First-principles data

ordered Ge₀.₁₂₅Si₀.₈₇₅ (No. 35), at 3 gigapascals by GGA-PBE -> theoretical band gap E_g 0.18 eV
HfVP2 (Imm2) by MACE-MPA-0 (machine-learned potential) -> Voigt–Reuss–Hill shear modulus 89.86 GPa, Hill-averaged Young's modulus 225.0 GPa, ν (Hill average) 0.252, longitudinal wave velocity of the polycrystalline aggregate 5.910 km s⁻¹, transverse wave speed c_T in a polycrystalline solid 3.404 km s⁻¹, elastic Debye temperature θ_D 450.4 K
LiBiS3 (R-3c) by GGA-PBEsol -> electronic density of states near the Fermi level (within about 0.2 eV) 0.731 states/eV per atom
HfV₃O₈ (No. 6) by DFT-LDA -> electronic density of states near the Fermi level (within about 0.4 eV) 0.405 states/eV per atom, DOS spin polarization near E_F 66.10 %, largest local magnetic moment (spin contribution) 0.763 Bohr magnetons
Na2NiO2 (Immm) by r²SCAN -> theoretical E_g^dir 1.581 eV
Li₂ZnOSe (No. 123), uniaxial strain ∥ [100]: -1.2% by MACE-MPA-0 (machine-learned potential) -> E(ε) − E(0) 0.545 meV/atom, σ (uniaxial, tension positive) -1.119 GPa
zincblende silicon carbide by non-SCC DFTB (tight binding) -> Voigt–Reuss–Hill shear modulus 186.1 GPa, Hill-averaged Young's modulus 425.5 GPa, structural energy difference relative to the R3m form -4.60 meV/atom, ν (Hill average) 0.143, empirical-model Hv 28.10 GPa, longitudinal wave velocity of the polycrystalline aggregate 11.89 km s⁻¹; vs expt.: shear modulus 192 GPa (zinc blende (3C, beta), quoted earlier experiment), Young's modulus 400 GPa (β, ceramic), Poisson's ratio 0.21 (beta, polycrystal, 298 K, CVD), microindentation hardness 25.5 GPa (β), longitudinal speed of sound 11.2 km/s (cubic)
AlB₃N₄ (No. 160), at 1.5 gigapascals by LAK -> theoretical E_g^dir 4.985 eV
Ag₂S (silver sulfide) (No. 63) by GGA-PBE -> atomic volume 21.0 Å^3/atom; vs expt.: Ag2S (P21/c): volume 18.90 Å³/atom (diffraction)
NiCu (No. 141), ε_biax = +0.75% in the (001) plane by EAM (force field) -> E(ε) − E(0) 0.535 meV/atom, ⟨σ_∥⟩ (tension positive) 0.973 GPa
hcp iron, ε_biax = +0.75% in the (10-10) plane by GGA-PBE (remark: doubtful; without LO-TO splitting) -> highest-frequency Γ mode without LO–TO splitting 310 1/cm
TaGe₂ (tantalum digermanide) (No. 139) by rev-vdW-DF2 -> atomic volume 16.7 Å^3/atom; vs expt.: TaGe2 (P6222): volume 15.79 Å³/atom (diffraction)
ordered SbSBr₀.₂₅I₀.₇₅ (No. 6), uniaxial strain ∥ [001]: -0.5% by r2SCAN+D3(BJ) -> theoretical E_g^dir 1.761 eV
ordered Hf₀.₇₅Zr₀.₂₅O₂ (No. 38), uniaxial strain ∥ [001]: +2% by BLYP -> atomic volume 12.1 Å^3/atom
LiTlIn₂C₂ (No. 187) by r²SCAN -> elastic stiffness c33 46.86 GPa, elastic stiffness c44 10.08 GPa
Pb₂MgIrO₆ (No. 225) by MACE-MPA-0 (machine-learned potential) -> heat of formation -1.39 eV atom⁻¹